Calculated properties

Q: What does SevenNet-l3i5 (machine-learned potential) give for NaCl-type HfB?
A: The volume is 14.1 Å³/atom.

Task: estimate the EAM (force field) result for D022 TaAl3.
Answer: volume 16.8 Å³/atom
In the lab, it shows a volume of 15.75 Å³/atom (293 K, diffraction).

Task: estimate the PET-OMat-S+D3(BJ) (machine-learned potential) result for cubic K2AgInF6 (space group Fm-3m, No. 225).
Answer: volume 17.8 Å³/atom

Task: estimate the MACE-MPA-0 (machine-learned potential) result for SrNbO2S (space group P4/mmm).
Answer: volume 16.7 Å³/atom

Task: estimate the DFT (LDA) result for rock-salt SnP (space group Fm-3m, No. 225).
Answer: volume 20.5 Å³/atom

Task: estimate the DFT-PBEsol result for orthorhombic SrCd2S3 (space group Cmmm, No. 65).
Answer: volume 25.1 Å³/atom

Task: estimate the GFN1-xTB (tight binding) result for SiGe (space group P3m1).
Answer: volume 23.2 Å³/atom

Task: estimate the WC result for hexagonal K5NaSe3 (space group P-62m, No. 189) (at 6 GPa).
Answer: volume 26.9 Å³/atom

Task: estimate the PET-OMat-S (machine-learned potential) result for tetragonal Ag2MnGeTe4 (space group I-42m, No. 121) (remark: not the ground state).
Answer: volume 26.6 Å³/atom

Task: estimate the r2SCAN+rVV10 result for CdMg4S3Se2 (space group R3m).
Answer: volume 24.4 Å³/atom

Q: What does GFN1-xTB (tight binding) give for AlB5N6 (space group P-62m) (+1.5% uniaxial strain along [1-100])?
A: The volume is 10.3 Å³/atom.

Task: estimate the MACE-MPA-0 (machine-learned potential) result for monoclinic Ga2AlN3 (space group Cm, No. 8) (+1.5% biaxial strain in the (100) plane).
Answer: volume 11.6 Å³/atom

Task: estimate the DFT-PBE result for rhombohedral BaZrO2 (space group R3m, No. 160) (-1% uniaxial strain along [0001]).
Answer: volume 20.8 Å³/atom

Q: What does PET-OMat-S (machine-learned potential) give for cubic SrRuO3 (at 5 GPa)?
A: The volume is 12.1 Å³/atom.
Measurements on SrRuO3 (Pnma) at ambient pressure find a volume of 12.08 Å³/atom (diffraction).

Task: estimate the r2SCAN+D3(BJ) result for trigonal Sn2GeSe6 (space group P-31m, No. 162) (+1.2% biaxial strain in the (0001) plane).
Answer: volume 25.6 Å³/atom

Q: What does DFT-PBEsol give for rock-salt AlN (-1% biaxial strain in the (111) plane)?
A: The volume is 8.1 Å³/atom.
As measured, unstrained AlN (P63mc) has a volume of 10.43 Å³/atom (diffraction).